DFT results

compound  symmetry  case  method  remark  result  experiment
(110)-oriented AlN surface  F-43m, no. 216  4.6 Å slab  WC  doubtful: it includes the strain energy of another functional's geometry  specific surface energy 2.56 J m⁻²  -
(010)-oriented CaMgC<sub>2</sub>N<sub>4</sub> surface  C2/m, no. 12  3.4 Å slab  DFT (PBEsol)  -  E<sub>vac</sub> − E<sub>CBM</sub> 1.86 eV  -
(001)-oriented rock-salt YAs surface  Fm-3m, no. 225  5.8 Å slab  DFT (PBEsol)  -  specific surface energy 0.77 J m⁻²  -
In<sub>5</sub>GaP<sub>6</sub>  Pm, no. 6  Zn<sub>In</sub> (site 1 of 5), 1-in-10 replacement  PET-OMat-S (machine-learned potential)  -  substitution energy 0.34 eV  -
In3GaN4  P-43m  -  GFN1-xTB (tight binding)  -  atomic volume 16.1 Å3/atom  -
MoAl12  Im-3  -  DFT (PBE)  -  unit-cell parameter a 7.583 angstrom; mass density 3.196 g/cm³; average nearest-neighbor distance ⟨d<sub>NN</sub>⟩ 2.733 angstrom; shortest interatomic distance 2.733 angstrom  a = 7.573 Å (powder diffraction), density 3.28 g/cm³ (pycnometric)
theta-Al2O3  C2/m  (001) surface, 11.0 Å film  DFT (PBEsol)  -  E<sub>vac</sub> − E<sub>CBM</sub> 4.06 eV  Al2O3 (phase not stated): electron affinity 1.35 eV
(100)-oriented GeSi<sub>5</sub> surface  Imm2, no. 44  H-terminated 7.8 Å slab  SCAN  -  E<sub>vac</sub> − E<sub>CBM</sub> 3.47 eV  -
(0001)-oriented D019 Fe<sub>3</sub>Ge surface  -  4.2 Å slab  PET-OMat-S (machine-learned potential)  -  specific surface energy 1.56 J m⁻²  -
In<sub>3</sub>GaSe<sub>2</sub>S<sub>2</sub>  P3m1, no. 156  -  PET-OMat-S+D3(BJ) (machine-learned potential)  -  Hill shear modulus 15.24 GPa; VRH Young's modulus 38.94 GPa; ω<sub>max</sub>(Γ) of the simulation cell 290.3 cm^-1; mixing enthalpy with respect to P-6m2 In<sub>2</sub>SeS and P-6m2 Ga<sub>2</sub>SeS 27.06 meV/atom; VRH Poisson's ratio 0.277  -
AlCu  C2/m, no. 12  -  MACE-MPA-0 (machine-learned potential)  -  atomic volume 13.5 Å3/atom  -
Hf<sub>3</sub>TiS<sub>8</sub>  P2/m, no. 10  ultrathin sheet, thickness 1 layer  PBE+D3(BJ)  -  theoretical E<sub>g</sub> 0.62 eV  -